PET-MAD-S 1.6 (machine-learned potential) predicts that tetragonal LaB2C2 (space group I4/mcm) has a V/N of 12 Å3/atom. In experiments on LaB2C2 (P4/mbm), the volume is 11.55 Å³/atom (diffraction).
WC predicts that tetragonal SrAuGe3 (space group I4mm) has a V/N of 21 Å3/atom.
DFT (PBEsol) predicts that hexagonal Pt2B (space group P63/mmc) has a V/N of 13 Å3/atom.
HSE06 hybrid DFT gives Hf4CoAg (space group P4/mmm) a V/N of 20 Å3/atom.
PET-MAD-S 1.6 (machine-learned potential) predicts that TiRh3 (space group Pm-3m) has a V/N of 14 Å3/atom. Measurements on it find a volume of 13.96 Å³/atom (diffraction).
DFT-LDA predicts that monoclinic NaLiCs2S2 (space group C2/m) has a V/N of 30 Å3/atom.
r2SCAN+D3(BJ) gives triclinic Au2HPS4 (space group P1) (biaxial ε∥ = +3%, (001) plane) a V/N of 22 Å3/atom.
PET-OMAD-S (machine-learned potential) gives orthorhombic Zr3NiO (space group Cmcm) a V/N of 16 Å3/atom.
HSE06 hybrid DFT gives δ-tungsten monocarbide a V/N of 10 Å3/atom. In the lab, it shows a volume of 10.38 Å³/atom (300 K, diffraction).
DFT (PBEsol) gives InGa5B2Sb8 (space group R3m) (-3% uniaxial strain along [11-20]) a V/N of 26 Å3/atom.
HSE06 hybrid DFT predicts that monoclinic Rh3Cu6In2Sn (space group C2/m) has a V/N of 14 Å3/atom.
r2SCAN+rVV10 gives hexagonal ZrNi2In3 (space group P6/mmm) a V/N of 18 Å3/atom.